DFT results

Compound; Symmetry; System; Theory; Result; lab value
FeCoPtNi; Pmmm, No. 47; +1.5% strain applied along the [010] axis; EAM (force field); mean atomic volume 11.8 Å3/atom; -
Ti4C3N; R-3m, No. 166; biaxially strained by -2% in the (0001) plane; CHGNet 0.3.0 (machine-learned potential); mean atomic volume 9.8 Å3/atom; -
Ba2ZrSnO6; P4/mmm, No. 123; -; GGA-PBE; softest optical mode frequency at q = 0 (negative if unstable) 83.09 1/cm; -
Na6GeTe; Pmmm; -; PET-OMAD-S (machine-learned potential); E_f -0.24 eV atom⁻¹; -
KLi4NbO5; P-1, No. 2; biaxially strained by -1.5% in the (001) plane; GGA-PBEsol; "cell parameter a 5.675 Å; lattice constant b 5.801 Å; unit-cell parameter c 8.258 Å; volumetric mass density 3.418 g/cm^3; avg. NN distance rNN 1.970 Å; d_min(Li–first shell) 1.860 Å"; KLi4NbO5 (P-1): a = 8.169, b = 5.922, c = 5.897 Å (single crystal, X-ray diffraction, on the paper's own axes)
TiWN; P3m1, No. 156; -3% strain applied along the [0001] axis; revTPSS; calculated bandgap energy 0.00 eV; -
Heusler NbRu2Al; -; -; GGA-PBE; E_f -0.65 eV atom⁻¹; -
TaPtS4; P2/m, No. 10; -; rev-vdW-DF2; DOS near EF (about ±0.2 eV) 0.563 states/eV per atom; -
Al4Se3Te3; P2/m, No. 10; biaxially strained by +1.5% in the (001) plane; LDA; DOS near EF (about ±0.2 eV) 0.163 states/eV per atom; -
W2NiBP2; C2/m, No. 12; -; GGA-PBE; E_f -0.23 eV atom⁻¹; -
InAl3N3As; P3m1, No. 156; biaxially strained by +3% in the (0001) plane; PBE+D3(BJ); DOS near EF (about ±0.2 eV) 0.113 states/eV per atom; -
BaAl2B2O7; R32, No. 155; biaxially strained by -3% in the (0001) plane; GGA-PBEsol; "strain energy 12.82 meV/atom; mean in-plane stress (negative in compression) -4.294 GPa"; -
tetragonal hafnium oxide; -; biaxially strained by +4.5% in the (001) plane; AM05; me* 0.69 mₑ; -
RuRhCo2; C2/m, No. 12; -; PET-OMat-S (machine-learned potential); E_f 0.14 eV atom⁻¹; -
Cu7Zn; P2/m; -2% uniaxial strain along [100]; r²SCAN; DOS near EF (about ±0.2 eV) 0.308 states/eV per atom; -
B2 nickel monoaluminide; Pm-3m, No. 221; biaxially strained by -0.8% in the (111) plane; GGA-PBEsol; mean atomic volume 11.6 Å3/atom; unstrained NiAl (Pm-3m): volume 11.96 Å³/atom (diffraction)